* rhombohedral Sb, -3% equibiaxial strain in (10-10): HSE12s cell volume per atom 30 A^3/atom [lab value: unstrained Sb (R-3m): volume = 29.99 Å³/atom (78 K, diffraction)]
* Rb2LuGaBr6 in R-3: DFT-HSE06 cell volume per atom 37 A^3/atom
* Cs2LiAlCl6 in Fm-3m, No. 225, +1.5% equibiaxial strain in (111): DFT-PBEsol cell volume per atom 25 A^3/atom
* ScAgSe2 in C2/m, No. 12: DFT-PBEsol cell volume per atom 22 A^3/atom
* YScIn2N4 in I4/mmm, No. 139, P = 8 GPa: DFT-r2SCAN cell volume per atom 12 A^3/atom
* RbHO in Cmc21: mBEEF cell volume per atom 17 A^3/atom
* inverse perovskite Sr3NSb: PET-OMat-S+D3(BJ) (machine-learned potential) cell volume per atom 27 A^3/atom
* Lu5ScWO12 in P1: DFT-r2SCAN cell volume per atom 13 A^3/atom
* CaMgAu2Al in F222, No. 22: MS1 cell volume per atom 21 A^3/atom
* In4AsP2Te in Cmmm, No. 65: DFT-HSE06 cell volume per atom 23 A^3/atom
* YCuAl2 in Cmcm: SevenNet-l3i5 (machine-learned potential) (remark: doubtful: it relaxed to a cell whose proportions differ from the given one's by over 8%) cell volume per atom 18 A^3/atom
* Ti6InGaN2 in Fm-3m, No. 225: LAK cell volume per atom 15 A^3/atom
* BaSr3Mg2As4 in Cm, No. 8, [001] axis strained uniaxially by -0.75%: DFT-PBEsol cell volume per atom 29 A^3/atom
* rutile SnO2 in P42/mnm: DFT-PBEsol cell volume per atom 12 A^3/atom [lab value: volume = 11.92 Å³/atom (diffraction)]
* Hf2CrIn in P4/mmm, No. 123: DFT-PBEsol cell volume per atom 19 A^3/atom
* InGa2AlAs4 in R3m, No. 160: DFT-r2SCAN cell volume per atom 24 A^3/atom
* Ta2Pb in Cmcm: DFT-PBEsol cell volume per atom 19 A^3/atom
* Ti3Ru in Immm: DFT-r2SCAN cell volume per atom 16 A^3/atom
* Zr2B in R3m: HISS cell volume per atom 17 A^3/atom
* α-Zr: PET-MAD-S 1.6 (machine-learned potential) cell volume per atom 24 A^3/atom [lab value: volume = 23.28 Å³/atom (diffraction)]
* Li2LaYSe4 in P2/m: MACE-MPA-0 (machine-learned potential) cell volume per atom 25 A^3/atom
* Ba2H3Br in P-3m1, No. 164: DFT-r2SCAN cell volume per atom 22 A^3/atom [lab value: volume = 21.56 Å³/atom (diffraction)]
* CdCu4S4Se in R3m, No. 160: DFT-PBEsol cell volume per atom 19 A^3/atom
* half-Heusler MgPdSb: r2SCAN-L cell volume per atom 21 A^3/atom